1. NbW8 [I4/mmm]: MACE-MPA-0 (machine-learned potential) (remark: without LO-TO splitting) highest zone-center phonon 244 cm⁻¹
2. SrCoPdO6 [P-31m], -2% uniaxial deformation along [0001]: DFT-r2SCAN (remark: doubtful: a missing or small moment may come from starting with too little spin, or none) density of states within about 0.4 eV of the Fermi level 0.615 states/eV per atom, spin polarisation near the Fermi level -29.63 %
3. CoIn [Pm-3m]: SevenNet-0 (machine-learned potential) longitudinal speed of sound in a polycrystal 4.257 km/s, transverse speed of sound in a polycrystal 1.588 km/s, elastic Debye temperature 216.1 K
4. ZnNbF6 [Fm-3m], under biaxial strain of -1% in the (001) plane: vdW-DF-C09 calculated band gap 0.0 eV
5. Ta2Mo3 [I4/mmm]: EAM (force field) volume 16 Å³ per atom
6. orpiment (arsenious sulfide) [P21/c], -3.6% uniaxial deformation along [001]: rev-vdW-DF2 volume 23 Å³ per atom; vs experiment: unstrained As2S3 (P21/c): volume = 23.14 Å³/atom (diffraction)
7. TaCu3Al [Cmcm]: optB88-vdW (remark: doubtful: it includes the strain energy of another functional's geometry) formation energy 0.0 eV per atom
8. Sr3Mg2Ag2P4 [P-3m1]: DFT-r2SCAN formation energy -1.0 eV per atom
9. manganese distannide [P4/mmm]: DFT (LDA) (remark: not the ground state) magnetic moment 0.9 μB per atom
10. AgCd2AlSe4 [Cm]: PET-OMat-S (machine-learned potential) lowest optical phonon at the zone centre (negative if imaginary) 26.62 cm⁻¹
11. AgZnNbO4 [I-4], -1.5% biaxial strain in the (001) plane: SG4 volume 16 Å³ per atom
12. KInSe2 [R-3m]: SevenNet-l3i5 (machine-learned potential) volume 28 Å³ per atom; vs experiment: KInSe2 (C2/c): volume = 31.17 Å³/atom (diffraction)
13. In4Al2NAs5 [P3m1]: DFT-r2SCAN volume 24 Å³ per atom
14. Sc5SeS4 [Immm]: PET-OMAD-S (machine-learned potential) bulk modulus 99 GPa
15. Ca3Cu2O5 [Immm], under biaxial strain of -1% in the (010) plane: DFT-PBEsol density of states within about 0.2 eV of the Fermi level 0.221 states/eV per atom, energy relative to the unstrained cell 2.057 meV/atom, mean in-plane stress, positive in tension -2.397 GPa
16. Hf4Si2GeZn [P-6m2]: DFT-HSE06 elastic constant C33 165.4 GPa, elastic constant C44 72.40 GPa, Poisson's ratio (Hill average) 0.358, longitudinal speed of sound in a polycrystal 4.008 km/s, transverse speed of sound in a polycrystal 1.885 km/s, elastic Debye temperature 233.3 K
17. PbSn2ZnSe4 [Pmm2], in the unit cell of PbSn2ZnS4: DFT-r2SCAN (remark: doubtful: a control may not isolate what it is meant to, or may not be quite as described) mean distance to the nearest neighbour 2.750 Å, mean distance from the Se site to its first shell of neighbours 2.873 Å
18. Pt3Co2 [Cmmm]: DFT-r2SCAN (remark: without LO-TO splitting) highest zone-center phonon 295 cm⁻¹
19. BaCaCu4O6 [Pmm2]: DFT-PBEsol density of states within about 0.4 eV of the Fermi level 0.296 states/eV per atom
20. CdPdPtGe2 [I-4m2]: DFT-PBEsol formation energy -0.2 eV per atom
21. C2H2N6O4 [P21/c]: rVV10 volume 11 Å³ per atom; vs experiment: volume = 11.47 Å³/atom (293 K, diffraction)
22. fct iron platinum, 4 GPa: OFR2 density of states within about 0.2 eV of the Fermi level 0.590 states/eV per atom, mean Fermi velocity 5.435 10⁵ m/s, spin polarisation near the Fermi level -37.55 %, largest spin moment on one atom 2.929 μB; vs experiment: FePt (P4/mmm): ordered moment = 2.8 μB (for Fe, by neutron diffraction, on a bulk sample)
23. In2BiS4 [Imma], +4.5% uniaxial deformation along [010]: DFT-PBEsol volume 25 Å³ per atom
24. Bi2OS2 [P4/nmm], under biaxial strain of -0.75% in the (001) plane: r²SCAN+D3(BJ) hole mass (harmonic mean over directions) 0.205 m_e, energy relative to the unstrained cell 1.661 meV/atom, mean in-plane stress, positive in tension -1.516 GPa
25. Cr3Si-type V3Pt, -2% uniaxial deformation along [111]: DFT-PBEsol density of states within about 0.2 eV of the Fermi level 1.423 states/eV per atom, energy relative to the unstrained cell 4.036 meV/atom, uniaxial stress, positive in tension -4.761 GPa
26. HfTi3Si2C6 [P3m1], +2.4% [11-20] uniaxial strain, lateral dimensions fixed: DFT-PBEsol mean distance to the nearest neighbour 1.978 Å, shortest distance from Si to its first shell of neighbours 1.865 Å, longest distance from Si to its first shell of neighbours 1.999 Å
27. Al2Te5 [Cmc21]: DFT-HSE06 calculated band gap 1.6 eV
28. Y3Co7Cu2 [R-3m]: MACE-MPA-0 (machine-learned potential) lowest optical phonon at the zone centre (negative if imaginary) 60.82 cm⁻¹
29. Ti3FeS6 [R-3]: mBEEF density of states within about 0.2 eV of the Fermi level 0.429 states/eV per atom
30. SrZrNi2Sb2 [R3m]: SevenNet-0 (machine-learned potential) volume 23 Å³ per atom
31. U2Cu4As5 [I4/mmm]: DFT-PBEsol magnetic moment 0.3 μB per atom
32. NiGe [P213]: DFT-PBEsol density of states within about 0.2 eV of the Fermi level 0.410 states/eV per atom